DFT results

Within r2SCAN, orthorhombic Ru₄Ba₂As₃P (Amm2) is found to have a density of states N(E) averaged over approximately E_F ± 0.2 eV of 0.347 states/eV per atom, a Hill-averaged shear modulus G_H of 44.02 GPa, a Hill-averaged Young's modulus of 113.0 GPa, a Poisson's ratio (Voigt–Reuss–Hill average) of 0.284, an aggregate compressional wave velocity V_P of 4.454 km/s and a polycrystalline shear wave velocity of 2.447 km/s.
Within optPBE-vdW, Cr3Re4 (I4/mmm) is found to have a density of states N(E) averaged over approximately E_F ± 0.2 eV of 1.094 states/eV per atom.
SiTe (Imma) (on the lattice of SiSe) was studied in rev-vdW-DF2, where its density of states N(E) averaged over approximately E_F ± 0.2 eV equals 0.266 states/eV per atom and its ⟨v_F⟩ equals 4.528 10⁵ m/s.
As measured, FePt (P4/mmm) has an ordered moment of 2.8 μB (for Fe, by neutron diffraction, on a bulk sample). L10 FePt (P4/mmm) was studied in SCAN, where its density of states N(E) averaged over approximately E_F ± 0.2 eV equals 0.584 states/eV per atom, its ⟨v_F⟩ equals 5.646 10⁵ m/s, its degree of spin polarisation around E_F equals -51.02 % and its largest local spin magnetic moment μ_spin equals 3.214 μB.
Within PBEsol, rhombohedral ordered ScTe₀.₅S₀.₅ (R3m) (biaxially strained by +1% in the (101̄0) plane) (remark: doubtful: the k-mesh, or the interpolation on it, may be too coarse) is found to have a density of states N(E) averaged over approximately E_F ± 0.2 eV of 0.218 states/eV per atom and a ⟨v_F⟩ of 2.913 10⁵ m/s.
Within r2SCAN, tetragonal Ni₃PtFe₂V₂ (I4mm) is found to have a density of states N(E) averaged over approximately E_F ± 0.2 eV of 0.709 states/eV per atom, a degree of spin polarisation around E_F of -7.72 %, a Hill-averaged shear modulus G_H of 89.26 GPa, a Hill-averaged Young's modulus of 233.5 GPa, an elastic stiffness c11 of 249.0 GPa and an elastic stiffness c12 of 187.1 GPa.
Within r2SCAN, hexagonal SnInCu₆ (P6̄m2) (biaxially strained by -1.5% in the (0001) plane) is found to have a density of states N(E) averaged over approximately E_F ± 0.2 eV of 0.290 states/eV per atom, a strain energy of 4.216 meV per atom and an average in-plane normal stress (+ tensile, − compressive) of -2.669 GPa.
monoclinic Hg₂Pb₂STe₃ (C2/m) was studied in r2SCAN, where its density of states N(E) averaged over approximately E_F ± 0.2 eV equals 0.242 states/eV per atom.
Within PBEsol, L12 Cu₃Pd (Pm3̄m) (uniaxially strained by -2% along [111]) is found to have a density of states N(E) averaged over approximately E_F ± 0.2 eV of 0.359 states/eV per atom, a ⟨v_F⟩ of 7.034 10⁵ m/s, a strain energy of 3.517 meV per atom and an axial stress under uniaxial loading (tensile positive) of -4.600 GPa.
NiAu8 (I4/mmm) (+2% uniaxial strain along [100]) was studied in PBEsol, where its density of states N(E) averaged over approximately E_F ± 0.2 eV equals 0.398 states/eV per atom, its strain energy equals 1.266 meV per atom and its axial stress under uniaxial loading (tensile positive) equals 1.105 GPa.
orthorhombic PtRuY (Imma) was studied in r2SCAN, where its density of states N(E) averaged over approximately E_F ± 0.2 eV equals 0.673 states/eV per atom.
Within PBEsol, tetragonal In₃Ir₄Fe (P4/mmm) ((001)-plane biaxial strain: +2.4%, cell clamped out of plane) is found to have a density of states N(E) averaged over approximately E_F ± 0.2 eV of 0.473 states/eV per atom, a degree of spin polarisation around E_F of -25.42 %, a largest local spin magnetic moment μ_spin of 3.223 μB, an orbital magnetic moment of the most magnetic element of 0.117 μB, a strain energy of 23.41 meV per atom and an average in-plane normal stress (+ tensile, − compressive) of 9.412 GPa.
Within r2SCAN, hexagonal indium antimonide (InSb) (P6̄m2) is found to have a density of states N(E) averaged over approximately E_F ± 0.2 eV of 0.489 states/eV per atom and a ⟨v_F⟩ of 11.55 10⁵ m/s.
Within MS1, rhombohedral Al₂Zr₅B₃ (R3̄m) (same cell size and shape as Zr₅Al₂C₃) is found to have a density of states N(E) averaged over approximately E_F ± 0.2 eV of 0.666 states/eV per atom.
Within r2SCAN+SOC, monoclinic GaBi₂SbTe₆ (Pm) is found to have a density of states N(E) averaged over approximately E_F ± 0.2 eV of 0.071 states/eV per atom.
orthorhombic tantalum (Ta) (Cccm) was studied in WC, where its density of states N(E) averaged over approximately E_F ± 0.2 eV equals 0.851 states/eV per atom.
tetragonal RuTaN (P4/nmm) was studied in HSE06, where its density of states N(E) averaged over approximately E_F ± 0.2 eV equals 0.256 states/eV per atom.
trigonal Ni₃Co₄Pt (P3m1) was studied in vdW-DF, where its density of states N(E) averaged over approximately E_F ± 0.2 eV equals 1.235 states/eV per atom, its degree of spin polarisation around E_F equals -72.36 % and its largest local spin magnetic moment μ_spin equals 1.661 μB.
LaZn2GeSb (P4/nmm) was studied in PBEsol+SOC, where its density of states N(E) averaged over approximately E_F ± 0.2 eV equals 0.407 states/eV per atom.
Fe7Ni (Pmmm) (-1.5% biaxial strain in the (001) plane) was studied in LDA, where its density of states N(E) averaged over approximately E_F ± 0.2 eV equals 1.187 states/eV per atom, its degree of spin polarisation around E_F equals -15.63 % and its largest local spin magnetic moment μ_spin equals 2.610 μB.
orthorhombic Ga₅NiMoHf (Pmm2) was studied in WC, where its density of states N(E) averaged over approximately E_F ± 0.2 eV equals 0.515 states/eV per atom.
Within LDA, hexagonal TiWS₂Se₂ (P6̄m2) (remark: doubtful: the average over energy may be far from the value at the Fermi level itself, and can even change the other way) is found to have a density of states N(E) averaged over approximately E_F ± 0.2 eV of 0.396 states/eV per atom.
Within AM05, orthorhombic Ga₃Y₂ (Cmcm) is found to have a density of states N(E) averaged over approximately E_F ± 0.2 eV of 0.614 states/eV per atom.
monoclinic W₄CrSc (Cm) (pressurized to 1.5 GPa) was studied in HSE06, where its density of states N(E) averaged over approximately E_F ± 0.2 eV equals 0.541 states/eV per atom.